Simulation summary

At the PBEsol level, a 2D slab of BN (space group No. 187) (4-layer) (remark: doubtful: it includes the strain energy of another functional's geometry) shows a cleaving energy of 0.03 J/m².
At the r²SCAN level, BiLa<sub>2</sub>Pt<sub>2</sub>Sb (space group No. 115) shows a maximum zone-centre phonon frequency ω<sub>max</sub> of the modelled cell of 162.6 cm-1 and an excess enthalpy over a mechanical mixture of F-43m LaPtBi and F-43m LaPtSb of 0.536 meV/atom.
At the PBEsol level, the (110) facet of GaSb (17.1 Å thick) shows an ionization potential (IP) of 4.49 eV. In experiments on it, the ionisation energy is 4.76 eV (single crystal, (110) face, photoelectric threshold).
According to HSE06@PBE, the (010) facet of Al<sub>2</sub>As<sub>3</sub>Ga (space group No. 44) (12.1 Å thick) has an ionization potential (IP) of 5.54 eV.
According to r²SCAN, the (10-10) facet of MgZn2-type Os<sub>2</sub>Zr (13.4 Å thick) has a specific surface energy of 2.92 J/m².
At the PBEsol level, the (11-20) facet of Cd<sub>2</sub>HgO<sub>4</sub>Zn (space group No. 156) (5.2 Å thick) shows an ionization potential (IP) of 5.70 eV.
At the SCAN level, AlO<sub>3</sub>Y (space group No. 167) shows a volume of 10.0 Å^3/atom. When AlO3Y (P63/mmc) is measured, the volume is 12.34 Å³/atom (diffraction).
At the LDA level, neutral Nb<sub>i</sub> in NbO<sub>10</sub>Ta<sub>3</sub> (space group No. 6) (28-atom supercell) shows a maximum change in position of a host atom of 0.529 Å.
According to PET-OMAD-S (machine-learned potential), TiNbAl6 (space group C2/m) (remark: without LO-TO splitting) has a highest Γ-point phonon frequency of 336 cm-1.
According to PBE, Cd<sub>6</sub>Hg<sub>2</sub>MgTe<sub>10</sub>Zn (space group No. 6) has an E<sub>f</sub> of -0.43 eV per atom.
At the LDA level, neutral V<sub>Au</sub> (next to 4 Cd and 8 Ni) in Au<sub>2</sub>Cd<sub>3</sub>Ni<sub>3</sub> (space group No. 47) (32-atom supercell) shows an electronic DOS in a window of about ±0.4 eV centered on the Fermi energy of 0.661 states/eV per atom.
According to PBEsol, CoSSb (space group No. 198) has an E<sub>f</sub> of -0.47 eV per atom.
At the PBE level, the (110) facet of half-Heusler MnPtSb (6.6 Å thick) shows a magnetic moment of 1.35 μ_B/atom.
At the PW91 level, MnPdTe2 (space group P-3m1) shows an electronic DOS in a window of about ±0.2 eV centered on the Fermi energy of 0.470 states/eV per atom, a spin polarization around the Fermi energy of 25.72 % and a largest atomic spin magnetic moment of 3.808 μ_B.
At the LDA level, the (001) facet of Mo (11.0 Å thick) shows an electronic DOS in a window of about ±0.2 eV centered on the Fermi energy of 0.973 states/eV per atom.
At the revTPSS level, a sheet of WMoTe4 (space group Pmma) (1 layer) shows an ionization potential (IP) of 4.85 eV.
At the PBE level, the (100) surface of PdSe2 (space group Pa-3) (9.3 Å film) shows an E<sub>vac</sub> − E<sub>F</sub> of 4.78 eV. When PdSe2 (puckered pentagonal layered, Pbca) is measured, the work function is 4.88 eV (film, 20 layers, Kelvin probe force microscopy).
At the HSEsol level, Ti<sub>Al</sub> (site 3 of 3) in Al<sub>3</sub>Se<sub>5</sub>TeTl<sub>3</sub> (space group No. 8) (site fraction 1/9) (remark: doubtful: the step to a band edge, which was taken from another method's bands, may not hold here) shows a computed widest gap in the density of states around E<sub>F</sub> of 1.241 eV and a computed HOMO-LUMO gap of 1.241 eV.
According to PBE, AsGa<sub>6</sub>P<sub>5</sub> (space group No. 146) has an a of 6.768 Å and a c of 19.32 Å.
At the PBE level, AgAuCl<sub>3</sub>Cs<sub>2</sub>I<sub>3</sub> (space group No. 42) shows a volume of 39.6 Å^3/atom.
At the PBEsol level, the (111) surface of diamond cubic Si (space group Fd-3m) (12.6 Å film, hydrogen-capped) shows a computed energy band gap of 1.06 eV. When bulk Si (adamantine, Fd-3m) is measured, the band gap is 1.12 eV (300 K).
At the LDA level, a 2D slab of CdP<sub>2</sub>S<sub>6</sub>Sn (space group No. 148) (2-layer) shows an ionization potential (IP) of 5.69 eV.
At the HSE06@PBE level, the (001) facet of B1 AlN (14.2 Å thick) shows an E<sub>vac</sub> − E<sub>CBM</sub> of 1.13 eV. In the lab, AlN (wurtzite, P63mc) shows an electron affinity of 1.9 eV (298 K).
At the PBE level, the (111) facet of Ru (space group No. 225) (6.5 Å thick) (remark: doubtful: it includes the strain energy of another functional's geometry) shows a specific surface energy of 2.27 J/m².